Ge2SSe (P21/m), atomically thin sheet, number of layers: 2 / rev-vdW-DF2 / ionization potential: 4.9 eV; vs experiment: Ge2SSe (alloy, Pnma): ionisation energy 5.6 eV (XPS)
1T-TaS2 (P-3m1), sheet, 2 layers / r2SCAN+D3(BJ) / work function: 5.1 eV; vs experiment: TaS2 (P-3m1): work function 5.2 eV
InGaSe2, sheet / PBE+D3(BJ) (remark: doubtful: it includes the strain energy of another functional's geometry) / enthalpy of mixing from the two-dimensional end members InSe and GaSe of the same structure type: 5.932 meV atom⁻¹
FePtNi2 (Imma), (110) surface, 6.3 Å film / DFT-PBEsol / work function: 5.3 eV
3R-MoSe2, atomically thin sheet, number of layers: 2 / PBE+D3(BJ) / hole effective mass (harmonic mean over directions): 1.305 m0
theta-CuGa2 (P4/mmm), (001) surface, 17.3 Å film / rSCAN (remark: doubtful: it includes the strain energy of another functional's geometry) / surface energy σ: 1.1 J m-2
RbH2CdOI3 (Cc), point defect N_O, 1-in-4 replacement / DFT-PBEsol / a: 10.75 Å / lattice constant b: 10.23 Å / cell parameter along the c axis: 8.624 Å / ⟨dNN⟩ (dopant site, 2-fold coordination): 1.040 Å / ΔV_atom/V_atom: -0.670 %
InGaAl2O6 (Cm) / DFT-PBEsol / mean atomic volume: 11 Å^3/atom